Crystal & Symmetry & Method & Remark & Result & experimental value \\
\hline
YbRhAs & P-62m & DFT (r2SCAN) & - & highest magnetic moment on any atom 0.33 μB; saturation magnetisation μ_0M_s 0.00 T; magnitude of the spin polarisation P at the Fermi energy 0.0 %; energy advantage of parallel spin alignment over the best alternative arrangement -1.8 meV per magnetic atom & - \\
Cu1 F4 V1 & I4₁md & r2SCAN+rVV10 & - & highest magnetic moment on any atom 1.87 μB; saturation magnetisation μ_0M_s 0.33 T; magnitude of the spin polarisation P at the Fermi energy 100 % & - \\
Cu1 K1 Mn3 S4 & Cmme & DFT (r2SCAN) & - & highest magnetic moment on any atom 3.92 μB; saturation magnetisation μ_0M_s 0.00 T & - \\
double perovskite La₂CoMnO₆ & P2₁/c & DFT (r2SCAN) & - & highest magnetic moment on any atom 2.66 μB; saturation magnetisation μ_0M_s 0.60 T; energy advantage of parallel spin alignment over the best alternative arrangement 21 meV per magnetic atom & saturation moment per atom = 0.568 μB (powder, 5 K, vibrating-sample magnetometry at 5 T) \\
O6 Pa2 V1 & P4₂/mnm & r2SCAN+rVV10 & the magnetic order is undecided & highest magnetic moment on any atom 2.11 μB; saturation magnetisation μ_0M_s 0.00 T; energy advantage of parallel spin alignment over the best alternative arrangement 0.0 meV per magnetic atom & - \\
B2 Co3 Gd1 & P6/mmm & DFT (r2SCAN) & - & highest magnetic moment on any atom 7.06 μB; saturation magnetisation μ_0M_s 1.26 T & saturation moment per atom = 1.15 μB (magnetization) \\
Cl4 Fe1 Rb1 & Cc & r2SCAN+U+rVV10 & - & highest magnetic moment on any atom 3.90 μB; saturation magnetisation μ_0M_s 0.00 T; energy advantage of parallel spin alignment over the best alternative arrangement -0.8 meV per magnetic atom & - \\
Ag1 Gd1 O4 Ti1 & Pnma & r2SCAN+U & the magnetic order is undecided & highest magnetic moment on any atom 6.84 μB; saturation magnetisation μ_0M_s 0.00 T; energy advantage of parallel spin alignment over the best alternative arrangement 0.0 meV per magnetic atom & - \\
VSbO4 & Cmmm & DFT (r2SCAN) & - & highest magnetic moment on any atom 1.48 μB; saturation magnetisation μ_0M_s 0.00 T; energy advantage of parallel spin alignment over the best alternative arrangement -40 meV per magnetic atom & - \\
Mn1 Nb1 P1 & Pnma & DFT (r2SCAN) & - & highest magnetic moment on any atom 2.48 μB; saturation magnetisation μ_0M_s 0.00 T; magnitude of the spin polarisation P at the Fermi energy 0.0 %; energy advantage of parallel spin alignment over the best alternative arrangement -95 meV per magnetic atom & ordered moment = 1.2 μB (orthorhombic Pnma, for Mn, earlier magnetic structure determination) \\
Gd2 Mg1 Na2 S5 & Cmcm & DFT (PBE) & - & highest magnetic moment on any atom 6.88 μB; saturation magnetisation μ_0M_s 0.00 T; energy advantage of parallel spin alignment over the best alternative arrangement -4.5 meV per magnetic atom & - \\
Lu2AgRuO6 & Pnnm & DFT (r2SCAN) & - & highest magnetic moment on any atom 1.54 μB; saturation magnetisation μ_0M_s 0.00 T; energy advantage of parallel spin alignment over the best alternative arrangement -25 meV per magnetic atom & - \\
B2 Co7 Gd3 & R3̄m & DFT (r2SCAN) & - & highest magnetic moment on any atom 7.31 μB; saturation magnetisation μ_0M_s 1.21 T; magnitude of the spin polarisation P at the Fermi energy 64 %; energy advantage of parallel spin alignment over the best alternative arrangement -54 meV per magnetic atom & - \\
F2 V1 & P2₁2₁2 & r2SCAN+U+rVV10 & the magnetic order is undecided & highest magnetic moment on any atom 2.28 μB; saturation magnetisation μ_0M_s 0.00 T; energy advantage of parallel spin alignment over the best alternative arrangement -30 meV per magnetic atom & - \\
Ra2FeMoO6 & R-3m & DFT (r2SCAN) & the magnetic order is undecided & highest magnetic moment on any atom 3.60 μB; saturation magnetisation μ_0M_s 0.33 T; magnitude of the spin polarisation P at the Fermi energy 100 %; energy advantage of parallel spin alignment over the best alternative arrangement 0.0 meV per magnetic atom & - \\
Ag1 Fe1 O3 & Pm3̄m & DFT (r2SCAN) & - & highest magnetic moment on any atom 2.76 μB; saturation magnetisation μ_0M_s 0.97 T; magnitude of the spin polarisation P at the Fermi energy 80 %; energy advantage of parallel spin alignment over the best alternative arrangement 136 meV per magnetic atom & - \\